Simulation summary

demicheleite-(Br) (BiSBr) / BEEF-vdW / lattice constant a: 8.604 Å / lattice constant b: 4.136 Å / lattice constant c: 10.527 Å [observed: a = 8.02, b = 4.01, c = 9.7 Å (diffraction, on the paper's own axes)]